trigonal Ru$_{2}$NbHfN$_{4}$ in P3m1, trigonal | DFT (PBEsol) (remark: doubtful: two programs disagree under PBEsol) | heat of formation: -0.47 eV/atom
tetragonal PdAgSrSi$_{2}$ in I-4m2, tetragonal | DFT-LDA | heat of formation: -0.58 eV/atom
orthorhombic HgPd$_{5}$ in Cmmm, orthorhombic | r2SCAN meta-GGA | lowest zone-centre optic mode frequency (negative when imaginary): 92.63 1/cm
AlB2-type VB2 in P6/mmm | PBEsol+DMFT | largest long-lived d-shell local moment in the paramagnetic state: 0.129 μ_B | highest instantaneous on-site magnetic moment of the d electrons: 1.761 μ_B | quasiparticle mass enhancement 1/Z: 1.184
tetragonal Bi$_{2}$PbZn in I-42d, tetragonal, with the lattice vectors of ZnSnBi$_{2}$ | r2SCAN+SOC | calculated bandgap: 0.00 eV
cubic Mn$_{2}$VNb in Fm-3m, cubic | r2SCAN meta-GGA (remark: doubtful: a missing or small moment may come from starting with too little spin, or none) | N(E) within ~0.2 eV of E$_{F}$: 0.344 states/eV per atom | average Fermi velocity: 3.881 10⁵ m/s | Voigt–Reuss–Hill shear modulus: 113.7 GPa | VRH Young's modulus: 294.9 GPa | C$_{11}$: 483.1 GPa | C$_{12}$: 121.4 GPa
Ag5In in P-62m | r2SCAN+rVV10 | heat of formation: -0.04 eV/atom
LuSb2O4Cl in P4/mmm | r2SCANh+SOC | calculated minimum direct band gap: 2.449 eV
Ca4ZnO5 in I4 | DFT (PBEsol) | heat of formation: -2.67 eV/atom
orthorhombic zirconium disilicide in Cmcm, orthorhombic, uniaxial [100] strain of -1.5% | r2SCAN meta-GGA (remark: without LO-TO splitting) | highest optical phonon frequency at Γ: 460 1/cm
alpha-magnesium dichloride in R-3m, rhombohedral | PBEsol+D3(BJ) | volume: 21.0 Å³/atom; vs lab value: volume 21.88 Å³/atom (diffraction)
monoclinic SbGaTe$_{3}$ in P2$_{1}$/m, monoclinic | MACE-MPA-0+D3(BJ) (machine-learned potential) | incompressibility: 32 GPa
rhombohedral AuYSe$_{2}$ in R-3m, rhombohedral, with the lattice vectors of YAuS$_{2}$ | r2SCAN meta-GGA | average nearest-neighbor distance: 2.410 Å | average distance from the Se site to its first coordination shell: 2.303 Å
tetragonal Al$_{2}$CTe in I-42d, tetragonal | HSE06 hybrid DFT | electron effective mass: 0.28 m₀
monoclinic SnBaS$_{3}$ in C2/m, monoclinic | DFT (PBEsol) | lowest zone-centre optic mode frequency (negative when imaginary): 45.84 1/cm
rhombohedral bismuth in R-3m, rhombohedral, uniaxial [1-100] strain of +3% | PET-OMat-S (machine-learned potential) (remark: doubtful: it relaxed to a cell whose proportions differ from the given one's by over 8%) | energy difference ΔE with respect to the unstrained lattice: -0.139 meV atom⁻¹ | uniaxial stress (tension positive): -0.262 GPa